| Crystal | Space group | System | Theory | Calculated smallest direct gap [eV] | experimental value |
|---|---|---|---|---|---|
| YTaO4 | P-4m2 | at 1.5 GPa | HSE06@PBE | 4.783 | YTaO4 (C2/c) at ambient pressure: band gap = 5.0 eV (transmittance) |
| tetragonal PbTiO3 | P4mm | - | HSE06 | 3.566 | - |
| HfSnO4 | Cmmm | uniaxial strain ε = -1.2% along [100] | r2SCAN | 3.152 | - |
| Sn3BiSb5Te12 | - | sheet | r2SCAN | 0.903 | - |
| WMoTe4 | - | sheet, -1.6% equibiaxial in-plane strain | HSE06 | 1.663 | - |
| Pb2TiSnO6 | Fm-3m | - | LDA | 2.462 | - |
| cubic lanthanum aluminate | - | uniaxial strain ε = -3% along [111] | HSE06@PBE | 5.139 | unstrained LaAlO3 (perovskite, R-3c): band gap = 5.6 eV |
| CsLuC2O6 | C2/c | - | r²SCAN+D4 | 5.247 | - |
| LaYGa2O6 | R32 | - | PBE0@PBE | 6.319 | - |
| SnGeS2Se2 | - | sheet, uniaxially strained by +2% along a shortest lattice vector, transverse dimensions unchanged | WC | 0.432 | - |
| thallium iodide | Fm-3m | - | r2SCAN | 2.562 | TlI (Cmcm): band gap = 2.8 eV |
| antimony trisulfide | - | sheet, +1.5% equibiaxial in-plane strain | PBE | 1.308 | - |
| LaYAl2O6 | R32 | - | PBE0@PBE | 7.435 | - |
| Zn2GeSiN4 | P21 | +6.75% shear strain between [001] and [010] | HSE06@PBE | 4.010 | - |
| HfTiO4 | Pmc21 | +1.5% biaxial strain in the (100) plane | r2SCAN | 3.469 | - |
| W2S3Se | P2/m | - | LDA | 1.442 | - |